Calculated properties

DD-PBE0 gives aluminum-site gallium in AlMgNO (Pca2₁, no. 29) (6.25% Ga substitution) a calculated widest band gap in the vicinity of the Fermi level of 5.292 eV and a calculated energy of the lowest unoccupied state relative to the highest occupied state of 5.292 eV.

r²SCAN+D3(BJ) gives oxygen-site phosphorus in SnCaO₃ (R3̄, no. 148) (1/24 substitution) (remark: doubtful) a calculated widest band gap in the vicinity of the Fermi level of 1.365 eV. Experiment gives undoped SnCaO3 (R-3) a band gap of 4.4 eV (powder, optical absorption).

LDA gives a neutral Se vacancy in CdHg2S2Se (C2) (24-atom cell) a calculated widest band gap in the vicinity of the Fermi level of 1.186 eV and a calculated energy of the lowest unoccupied state relative to the highest occupied state of 1.186 eV.

HSEsol gives a neutral oxygen-site vacancy (site 3 of 3) in TaZrAlO₆ (P4₂nm, no. 102) (supercell size: 36 atoms) a calculated widest band gap in the vicinity of the Fermi level of 2.719 eV and a calculated energy of the lowest unoccupied state relative to the highest occupied state of 1.236 eV.

DD-PBE0 predicts that SrSnO3 (Imma) has a calculated widest band gap in the vicinity of the Fermi level of 4.218 eV and a calculated energy of the lowest unoccupied state relative to the highest occupied state of 4.218 eV. Experiment gives SrSnO3 (Pnma) a band gap of 3.9 eV (powder, 295 K, UV-Vis-NIR reflectance).

PBEsol+D3 gives tellurium-site sulfur in InSiTe₃ (P3̄1m, no. 162) (1/18 substitution) a calculated widest band gap in the vicinity of the Fermi level of 0.341 eV and a calculated energy of the lowest unoccupied state relative to the highest occupied state of 0.341 eV.

vdW-DF-cx gives trirutile Ta₂MgO₆ a calculated widest band gap in the vicinity of the Fermi level of 2.920 eV and a calculated energy of the lowest unoccupied state relative to the highest occupied state of 2.920 eV. In experiments on it, the band gap is 4.28 eV (absorption edge in optical transmission).

HISS gives actinium-site lanthanum in AcHO₂ (P2₁, no. 4) (1/8 substitution) (remark: doubtful: the cell isn't fully relaxed) a calculated widest band gap in the vicinity of the Fermi level of 5.844 eV and a calculated energy of the lowest unoccupied state relative to the highest occupied state of 5.844 eV.

HSE06 gives Ni substituting for Mn in MnBiAsO5 (P-1) (1 in 4) a calculated widest band gap in the vicinity of the Fermi level of 3.701 eV, a calculated energy of the lowest unoccupied state relative to the highest occupied state of 3.701 eV, a M_tot per cell of 3 Bohr magnetons and a highest spin moment of any atom of 4.404 Bohr magnetons.

HSE06 predicts that niobium-site tin in NbCsCl₆ (R3̄m, no. 166) (1/4 substitution) has a calculated widest band gap in the vicinity of the Fermi level of 2.891 eV, a calculated energy of the lowest unoccupied state relative to the highest occupied state of 0.167 eV, a M_tot per cell of 1 Bohr magnetons and a highest spin moment of any atom of 0.116 Bohr magnetons.

HSE06 predicts that the neutral oxygen self-interstitial in tavorite NiLiSO₄F (supercell size: 32 atoms) has a calculated widest band gap in the vicinity of the Fermi level of 4.737 eV, a calculated energy of the lowest unoccupied state relative to the highest occupied state of 4.737 eV, a M_tot per cell of 0.000 Bohr magnetons and a highest spin moment of any atom of 1.789 Bohr magnetons.

r²SCAN+D4 gives ordered SrSe₀.₈Te₀.₂ (I4/m, no. 87) a calculated widest band gap in the vicinity of the Fermi level of 2.509 eV and a calculated energy of the lowest unoccupied state relative to the highest occupied state of 2.509 eV.

HSE06 predicts that a neutral oxygen-site vacancy (site 5 of 6) in VZnSc₂O₆ (P1, no. 1) (supercell size: 30 atoms) (remark: doubtful: the cell isn't fully relaxed) has a calculated widest band gap in the vicinity of the Fermi level of 2.111 eV, a calculated energy of the lowest unoccupied state relative to the highest occupied state of 2.111 eV, a M_tot per cell of 5 Bohr magnetons and a highest spin moment of any atom of 1.597 Bohr magnetons.

HSEsol predicts that a neutral oxygen-site vacancy (next to 3 Mo) in ordered W₀.₅Mo₀.₅O₂ (P6̄m2, no. 187) (24-atom simulation cell, +2% equibiaxial strain parallel to (0001)) has a calculated widest band gap in the vicinity of the Fermi level of 0.311 eV and a calculated energy of the lowest unoccupied state relative to the highest occupied state of 0.311 eV.

rVV10 predicts that neutral antisite manganese on the strontium sublattice in SrB₂MnO₆ (R3̄, no. 148) (supercell size: 40 atoms) has a calculated widest band gap in the vicinity of the Fermi level of 1.412 eV and a calculated energy of the lowest unoccupied state relative to the highest occupied state of 1.412 eV.

PBEsol gives chalcopyrite AgGaS2 (I-42d) a calculated widest band gap in the vicinity of the Fermi level of 0.955 eV and a calculated energy of the lowest unoccupied state relative to the highest occupied state of 0.955 eV. In experiments on it, the band gap is 2.55 eV (chalcopyrite).

HSE06 gives gamma-MoCuO₄ a calculated widest band gap in the vicinity of the Fermi level of 3.053 eV, a calculated energy of the lowest unoccupied state relative to the highest occupied state of 3.053 eV and a highest spin moment of any atom of 0.775 Bohr magnetons.

LDA gives strontium-site lanthanum in Ag₂SrS₂ (Fddd, no. 70) (1/6 substitution) a calculated widest band gap in the vicinity of the Fermi level of 0.911 eV and a calculated energy of the lowest unoccupied state relative to the highest occupied state of 0.000 eV.

r2SCAN predicts that a neutral Cs vacancy in CsH6AsC2Se2 (C2/c) (48-atom cell) has a calculated widest band gap in the vicinity of the Fermi level of 2.746 eV and a calculated energy of the lowest unoccupied state relative to the highest occupied state of 0.000 eV.

r²SCAN-L predicts that Si substituting for S in SO3 (P21/c) (1 in 8) has a calculated widest band gap in the vicinity of the Fermi level of 4.037 eV and a calculated energy of the lowest unoccupied state relative to the highest occupied state of 1.006 eV.

PBEsol gives Bi₃O₄Br (P4/mmm, no. 123) a calculated widest band gap in the vicinity of the Fermi level of 0.774 eV and a calculated energy of the lowest unoccupied state relative to the highest occupied state of 0.774 eV.

r2SCAN predicts that a neutral nitrogen-site vacancy in CaSrNI (P6₃mc, no. 186) (supercell size: 32 atoms) has a calculated widest band gap in the vicinity of the Fermi level of 0.597 eV and a calculated energy of the lowest unoccupied state relative to the highest occupied state of 0.170 eV.

DSH gives a neutral gallium-site vacancy (site 1 of 2) in Ga₃Sc₂YN₆ (C2/m, no. 12) (supercell size: 36 atoms) a calculated widest band gap in the vicinity of the Fermi level of 1.634 eV, a calculated energy of the lowest unoccupied state relative to the highest occupied state of 0.000 eV and a highest spin moment of any atom of 0.451 Bohr magnetons.

DD-RSH-CAM gives magnesium-site zinc in ordered Mg₀.₅Cd₀.₅Te (Pmc2₁, no. 26) (1/8 substitution) a calculated widest band gap in the vicinity of the Fermi level of 2.782 eV and a calculated energy of the lowest unoccupied state relative to the highest occupied state of 2.782 eV.